First-principles data

Formula & Space group & System & Theory & Remark & Calculated bandgap energy [eV] & experiment \\
\hline
Ge$_{3}$Si$_{4}$C$_{3}$ & Cm & external pressure of 8 GPa & r²SCAN & - & 0.00 & - \\
Nb$_{2}$PbO$_{2}$F$_{8}$ & P-1 & - & DSH & - & 7.77 & - \\
ilmenite-type ZnTiO3 & R-3 & +0.5% uniaxial strain along [0001] & HSE & - & 4.83 & unstrained ZnTiO3 (R-3): band gap = 3.1 eV \\
Rb$_{2}$SiH$_{6}$ & Fm-3m & - & TASK & - & 4.49 & - \\
AlIn$_{2}$P$_{2}$As & Cm & - & MS0 & - & 1.43 & - \\
rubidium praseodymium selenide RbPrSe$_{2}$ & R-3m & external pressure of 1.5 GPa & r²SCAN & - & 0.00 & - \\
lithium strontium copper oxide LiSr$_{2}$CuO$_{4}$ & P4/mmm & - & GW (G₀W₀@LDA) & - & 1.91 & - \\
YFeTl$_{5}$ intermetallic & I4/mmm & - & HSE & - & 0.00 & - \\
SrSbAsO$_{6}$ & P312 & +4.5% [1-100]/[0001] shear strain & DD-RSH-CAM & - & 6.89 & - \\
Cs2SeS2 & Cmc21 & -3% uniaxial strain along [001] & rSCAN & - & 1.46 & - \\
CdMnTe2 & R3m & - & PBE0 & not the ground state & 2.13 & CdMnTe2 (alloy, F-43m): band gap = 2.2 eV (293 K, optical absorption edge) \\
CdCoF5 & Immm & +2.4% shear strain between [010] and [001] & HSE & - & 3.46 & - \\
ordered NiGeTe$_{0.5}$Se$_{0.5}$ & P2$_{1}$ & keeping the Pt$_{2}$Ge$_{2}$TeSe lattice & PBEsol+DMFT & - & 0.00 & - \\
Ag8Al3Ga3 & Pm & Pm order with 58% unlike pairs & HSE & - & 0.00 & - \\
CuAu-I-type MnPt & - & - & SCAN & - & 0.00 & band gap = 0 eV (metallic, no gap) \\
RuPd3Co2 & P3m1 & - & DFT-LDA & - & 0.00 & - \\
AlGaNSb & Cm & Cm ordering, 58% unlike pairs & GGA-PBEsol & doubtful: a label or description may not fit the structure that was computed & 0.00 & - \\
yttrium scandium antimonide YSc$_{2}$Sb$_{3}$ & I4/mmm & - & WC & - & 0.00 & - \\
W$_{2}$Mo$_{2}$Ni intermetallic & P1 & - & GGA-PBEsol & doubtful: it relaxed to a cell whose proportions differ from the given one's by over 8% & 0.00 & - \\
BaHfSe3 & I4/mcm & - & GGA-PBEsol & - & 0.77 & - \\
Ba$_{2}$SeH$_{2}$ & I4/mmm & uniaxial strain ε = +1.6% along [100] & WC & - & 1.89 & - \\
ordered Sn$_{0.5}$Ge$_{0.5}$ & P2$_{1}$ & - & DFT-LDA & - & 0.00 & - \\
C7H8Se & P21 & at 1 GPa & DD-r2SCANH & - & 5.45 & - \\
Ta$_{6}$W$_{5}$Nb intermetallic & Immm & -1.5% (001) biaxial strain, out-of-plane dimension fixed & r2SCAN+SOC & - & 0.00 & - \\